DFT results

1. FeGeMn8 [P4/n]: r²SCAN formation energy 0.0 eV/atom
2. chalcopyrite AgInS2 [I-42d]: r²SCAN computed band gap Eg 0.8 eV [observed: band gap 1.87 eV (300 K)]
3. RhSbSe [P2_13]: HSE computed smallest valence-to-conduction band separation at the same k-point 1.53 eV
4. Cs3As [Fm-3m]: r²SCAN theoretical density 4.54 g/cc, energy above the lowest-energy combination of other phases 27 meV per atom, energy of cohesion 1.62 eV/atom
5. Ir2NbNi4Ta [Amm2]: r²SCAN theoretical density 14.12 g/cc, energy of cohesion 6.36 eV/atom, Fermi-level density of states 0.32 per eV per atom
6. BiIO2Pb [Cmcm]: r²SCAN+rVV10 theoretical density 8.59 g/cc, energy of cohesion 3.83 eV/atom
7. Tl2Hg3Se4 [Pnna]: r²SCAN+rVV10 cell volume per atom 29 Å³ per atom [observed: Tl2Hg3Se4 (C2/c): volume 27.26 Å³/atom (293 K, diffraction)]
8. Ta3ReOs2Si3 [Ima2]: GGA-PBE cell volume per atom 15 Å³ per atom
9. La4O4Se3 [Imm2], spin-unpolarized: r²SCAN+rVV10 formation energy -3.2 eV/atom
10. OsRhSc2 [Fm-3m]: r²SCAN theoretical density 9.67 g/cc, energy of cohesion 6.15 eV/atom, Fermi-level density of states 0.48 per eV per atom
11. BiPtRb [P2_1/m], spin-unpolarized: r²SCAN computed band gap Eg 0.0 eV
12. CuLu2O6Ru [P2_1/c]: HSE site magnetic moment (max.) 1.12 μ_B, net magnetization 0.00 T, lowest energy among non-FM spin configurations, referenced to FM -38 meV per magnetic atom